DFT results

When Au8S [F-43m] is calculated with PET-OMAD-S (machine-learned potential) (remark: without LO-TO splitting), the highest zone-center phonon frequency is 447 cm-1.

When cubic Hf3Sn [No. 225] is calculated with PET-OMat-S (machine-learned potential) (remark: without LO-TO splitting), the highest zone-center phonon frequency is 148 cm-1.

We ran DFT-PBE on PbCdSe2 [P3m1] (remark: without LO-TO splitting) and found that its highest zone-center phonon frequency is 167 cm-1.

When tetragonal Mg2ZrTiO6 [No. 123] is calculated with MACE-MPA-0 (machine-learned potential) (remark: without LO-TO splitting), the highest zone-center phonon frequency is 860 cm-1.

When SrRuO3 [Pm-3m] (on the lattice of SrHfO3) is calculated with MACE-MPA-0 (machine-learned potential) (remark: without LO-TO splitting), the highest zone-center phonon frequency is 347 cm-1.

We ran DFT-r2SCAN on cubic perovskite KSnI3 [Pm-3m] (at 8 GPa) (remark: doubtful: the k-mesh, or the interpolation on it, may be too coarse; without LO-TO splitting) and found that its highest zone-center phonon frequency is 154 cm-1.

We ran PET-OMAD-S (machine-learned potential) on monoclinic YSc2Ga3N6 [No. 12] (remark: without LO-TO splitting) and found that its highest zone-center phonon frequency is 629 cm-1.

When orthorhombic zinc metasilicate [No. 62] is calculated with DFT-PBE (remark: without LO-TO splitting), the highest zone-center phonon frequency is 783 cm-1.

When tetragonal In2GaAs3 [No. 119] is calculated with DFT (LDA) (remark: without LO-TO splitting), the highest zone-center phonon frequency is 244 cm-1.

When cubic TiGe [No. 216] is calculated with DFT-PBE (remark: without LO-TO splitting), the highest zone-center phonon frequency is 243 cm-1.

When monoclinic PdAg3Sn4 [No. 10] is calculated with PET-OMAD-S (machine-learned potential) (remark: without LO-TO splitting), the highest zone-center phonon frequency is 204 cm-1.

We ran revPBE on tetragonal SrAg2Al2 [No. 139] (remark: without LO-TO splitting) and found that its highest zone-center phonon frequency is 305 cm-1.

When rhombohedral Al2AsSb [No. 160] (-1.5% (0001) biaxial strain) is calculated with DFT-PBE (remark: without LO-TO splitting), the highest zone-center phonon frequency is 352 cm-1.

We ran DFT-PBEsol on trigonal Ga2PAs [No. 156] (remark: without LO-TO splitting) and found that its highest zone-center phonon frequency is 350 cm-1.

We ran MACE-MPA-0 (machine-learned potential) on orthorhombic TaW [No. 65] (remark: without LO-TO splitting) and found that its highest zone-center phonon frequency is 179 cm-1.

We ran PET-OMAD-S (machine-learned potential) on a 2D form of W2Se3S (biaxially strained in plane by +2%) (remark: without LO-TO splitting) and found that its highest zone-center phonon frequency is 380 cm-1.

We ran MACE-MPA-0 (machine-learned potential) on cubic GeNiSi [No. 216] (remark: without LO-TO splitting) and found that its highest zone-center phonon frequency is 252 cm-1.

When Hg2STe [P3m1] is calculated with DFT-PBEsol (remark: without LO-TO splitting), the highest zone-center phonon frequency is 237 cm-1.

When rhombohedral Al2PSb [No. 160] (+1% (0001) biaxial strain, out-of-plane dimension fixed) is calculated with DFT (LDA) (remark: without LO-TO splitting), the highest zone-center phonon frequency is 413 cm-1.

When rhombohedral LaY [No. 166] is calculated with PET-OMat-S (machine-learned potential) (remark: without LO-TO splitting), the highest zone-center phonon frequency is 99 cm-1.

When tetragonal LaBiGa2O6 [No. 123] is calculated with SevenNet-0 (machine-learned potential) (remark: without LO-TO splitting), the highest zone-center phonon frequency is 630 cm-1.

When monoclinic HfGeSiO6 [No. 3] is calculated with CHGNet 0.3.0 (machine-learned potential) (remark: without LO-TO splitting), the highest zone-center phonon frequency is 1046 cm-1.

When tetragonal PbSrHf2O6 [No. 123] is calculated with SevenNet-0 (machine-learned potential) (remark: without LO-TO splitting), the highest zone-center phonon frequency is 802 cm-1.

When monoclinic GeSi3 [No. 10] (-2.4% (100) biaxial strain) is calculated with DFT-r2SCAN (remark: without LO-TO splitting), the highest zone-center phonon frequency is 527 cm-1. Experimentally, Si0.75Ge0.25 (diamond-type random alloy, Fd-3m) has a highest zone-centre phonon of 502 cm⁻¹ (film, 300 K, Raman scattering).